DFT results

Crystal	Symmetry	System	Method	Remark	Result	experiment
ordered Mg0.125Cd0.875S0.125Se0.875	P3m1	-0.5% (0001) biaxial strain	HSE06	-	lattice parameter along the a axis 4.289 Å; unit-cell parameter c 28.19 Å; crystal density 5.163 g/cm3; average nearest-neighbor distance ⟨dNN⟩ 2.617 Å; minimum first-shell distance around Se 2.583 Å; maximum distance from Se to its first-shell neighbors 2.666 Å	-
Ta2Mo3C2N3	P-6m2	-	r²SCAN	-	lattice parameter along the a axis 2.929 Å; unit-cell parameter c 14.18 Å; crystal density 11.28 g/cm3; average nearest-neighbor distance ⟨dNN⟩ 2.188 Å	-
TaV2MoO6	R3	pressure: 5 GPa	r²SCAN	doubtful	lattice parameter along the a axis 5.043 Å; unit-cell parameter c 14.63 Å; crystal density 7.342 g/cm3; average nearest-neighbor distance ⟨dNN⟩ 2.013 Å	-
AgZn2InSe4	I-42m	-	HSE06	-	lattice parameter along the a axis 5.898 Å; unit-cell parameter c 11.76 Å; crystal density 5.434 g/cm3; average nearest-neighbor distance ⟨dNN⟩ 2.521 Å; minimum first-shell distance around Ag 2.640 Å; maximum distance from Ag to its first-shell neighbors 2.640 Å	-
TlI	P2_1/m	-	r2SCAN+rVV10	-	lattice parameter along the a axis 4.602 Å; b-axis length 5.168 Å; unit-cell parameter c 6.820 Å; crystal density 7.205 g/cm3; average nearest-neighbor distance ⟨dNN⟩ 3.317 Å; average nearest-neighbor distance around I (CN = 7) 3.570 Å	TlI (Cmcm): density 7.09 g/cm³ (specific gravity)
D03 Fe3Ga	-	-	r²SCAN	-	lattice parameter along the a axis 5.794 Å; crystal density 8.102 g/cm3; average nearest-neighbor distance ⟨dNN⟩ 2.509 Å; minimum first-shell distance around Fe 2.509 Å; maximum distance from Fe to its first-shell neighbors 2.509 Å	a = 5.812 Å
YInI4	C2/m	-	r2SCAN+rVV10	-	lattice parameter along the a axis 15.65 Å; b-axis length 4.428 Å; unit-cell parameter c 8.503 Å; crystal density 4.622 g/cm3; average nearest-neighbor distance ⟨dNN⟩ 3.070 Å; average nearest-neighbor distance around In (CN = 6) 3.407 Å	-
TiPtGa	P6_3/mmc	-	r²SCAN	-	lattice parameter along the a axis 4.374 Å; unit-cell parameter c 5.506 Å; crystal density 11.38 g/cm3; average nearest-neighbor distance ⟨dNN⟩ 2.601 Å	-
MgNbVO2F8	Cm	-	r2SCAN+D3(BJ)	-	lattice parameter along the a axis 8.713 Å; b-axis length 6.534 Å; crystal density 3.055 g/cm3; average nearest-neighbor distance ⟨dNN⟩ 1.815 Å; conventional unit cell angle β 117.5 degrees; minimum first-shell distance around F 1.823 Å	-
ordered MgS0.5Se0.5	R-3m	+0.5% (0001) biaxial strain	r²SCAN	-	lattice parameter along the a axis 3.787 Å; unit-cell parameter c 18.42 Å; crystal density 3.476 g/cm3; average nearest-neighbor distance ⟨dNN⟩ 2.655 Å; minimum first-shell distance around Mg 2.638 Å; maximum distance from Mg to its first-shell neighbors 2.705 Å	-
1T-ZrS2	P-3m1	-	r2SCAN+D3(BJ)	-	lattice parameter along the a axis 3.669 Å; unit-cell parameter c 5.839 Å; crystal density 3.788 g/cm3; average nearest-neighbor distance ⟨dNN⟩ 2.562 Å; average nearest-neighbor distance around Zr (CN = 6) 2.562 Å	a = 3.662, c = 5.813 Å (octahedral coordination), density 3.87 g/cm³ (hexagonal)
Zr4CN	Cmmm	-2% biaxial strain in the (010) plane	r²SCAN	-	lattice parameter along the a axis 7.547 Å; b-axis length 7.823 Å; unit-cell parameter c 3.289 Å; crystal density 6.686 g/cm3; average nearest-neighbor distance ⟨dNN⟩ 2.260 Å; minimum first-shell distance around Zr 2.239 Å	-